DFT (LDA) predicts that NaInCl4 (P3m1) (remark: doubtful) has a hole effective mass (harmonic mean over directions) of 2.490 m_e.

DFT-PBE predicts that monoclinic BiS<sub>2</sub> (C2/m) (+0.8% uniaxial strain along [100]) has a CBM effective mass of 0.36 m_e.

PBE0@PBE predicts that YAlN2 (P-6m2) has a calculated lowest direct band-gap energy E<sub>dir</sub> of 2.260 eV.

DFT-r2SCAN gives orthorhombic Nb<sub>2</sub>Si<sub>8</sub>TaZr (C222) (+1.2% biaxial strain in the (001) plane) an average DOS within approximately ±0.4 eV of the Fermi level of 0.281 states/eV per atom, an E<sub>strained</sub> − E<sub>unstrained</sub> of 6.057 meV/atom and an average in-plane stress (tensile positive) of 5.362 GPa.

GW (G₀W₀@PBE) gives orthorhombic HfO<sub>4</sub>Sn (Cmmm) (on the lattice of SnGeO4) a calculated band gap of 5.13 eV.

DFT (LDA) predicts that Ce (Im-3m) has an average DOS within approximately ±0.4 eV of the Fermi level of 3.849 states/eV per atom and an energy relative to the face-centred cubic (fcc) structure of 247.3 meV/atom.

HSEsol gives trigonal HfSSe (P3m1) a calculated band gap of 1.18 eV.

PET-OMAD-S (machine-learned potential) predicts that monoclinic CHf<sub>6</sub>N<sub>3</sub> (Pm) (-0.75% biaxial strain in the (100) plane) has an E<sub>strained</sub> − E<sub>unstrained</sub> of 2.086 meV/atom and an average in-plane stress (tensile positive) of -3.299 GPa.

DFT-PBEsol gives orthorhombic ordered Hf<sub>0.25</sub>Zr<sub>0.75</sub>O<sub>2</sub> (Pmm2) (-2% biaxial strain in the (100) plane) a CBM effective mass of 0.75 m_e.

DFT-PBE predicts that a two-dimensional crystal of OSn (+2% uniaxial strain along a shortest lattice vector) has an E<sub>strained</sub> − E<sub>unstrained</sub> of -0.232 meV/atom and a uniaxial stress (tension positive) of -0.142 N/m.

DFT-r2SCAN gives trigonal MgO<sub>6</sub>SnZn<sub>4</sub> (P3m1) (remark: doubtful: it includes the strain energy of another functional's geometry) a formation energy from the elements of -1.68 eV per atom.

optB88-vdW predicts that scheelite-type NaO4I (I41/a) has an atomic volume of 14.5 Å3/atom. As measured, it has a volume of 14.18 Å³/atom (diffraction).

PET-OMat-S (machine-learned potential) predicts that cubic CaCu<sub>3</sub>O<sub>12</sub>Ti<sub>4</sub> (Im-3) (+0.75% biaxial strain in the (111) plane) has an E<sub>strained</sub> − E<sub>unstrained</sub> of 1.274 meV/atom and an average in-plane stress (tensile positive) of 2.588 GPa.

DFT (LDA) gives rhombohedral CdO<sub>6</sub>SnZn<sub>4</sub> (R3) a D<sub>calc</sub> of 6.390 g/cm^3, an average nearest-neighbor distance ⟨d<sub>NN</sub>⟩ of 1.991 Å, an a of 5.654 Å, a c lattice constant of 16.58 Å and a Sn-site bond length averaged over the 4 nearest neighbours of 2.221 Å.

DFT-PBE predicts that monoclinic Al<sub>2</sub>GaInN<sub>4</sub> (Cm) (+3% uniaxial strain along [001]) has an E<sub>strained</sub> − E<sub>unstrained</sub> of 8.226 meV/atom and a σ<sub>uniaxial</sub> (tensile > 0) of 7.318 GPa.

DFT-PBE predicts that rhombohedral Li<sub>2</sub>NbO<sub>6</sub>Sb (R-3) has a formation energy from the elements of -2.13 eV per atom.

DFT-r2SCAN predicts that Ag2In2SeS3 (C2) has an Ag-site bond length averaged over the 4 nearest neighbours of 2.588 Å.

vdW-DF-C09 predicts that orthorhombic ordered Si<sub>0.5</sub>Sn<sub>0.5</sub> (Pmma) (-3.6% biaxial strain in the (100) plane, other dimensions held) has a calculated band gap of 0.00 eV.

LDA (VWN) gives hexagonal Sc<sub>5</sub>Si<sub>3</sub> (P6<sub>3</sub>/mcm) (on the lattice of Sc5Ge3) an average DOS within approximately ±0.4 eV of the Fermi level of 0.751 states/eV per atom.

DFT-PBEsol predicts that RuAl2N3 (Pmmn) has an average DOS within approximately ±0.4 eV of the Fermi level of 0.323 states/eV per atom.

DFT-PBE gives rhombohedral HgS<sub>3</sub>Se<sub>2</sub>Zn<sub>4</sub> (R3m) a bulk modulus B of 62 GPa.

MACE-MPA-0 (machine-learned potential) predicts that Zn3PBi (Pmm2) (+2.4% biaxial strain in the (001) plane) has an atomic volume of 23.0 Å3/atom.

MS2 gives tetragonal BaO<sub>3</sub>Ti (at 7.5 GPa) (remark: doubtful) a hole effective mass (harmonic mean over directions) of 1.143 m_e.

PET-OMat-S (machine-learned potential) predicts that rhombohedral ordered GaP<sub>0.6</sub>As<sub>0.4</sub> (R3m) has a formation energy from the elements of -0.38 eV per atom.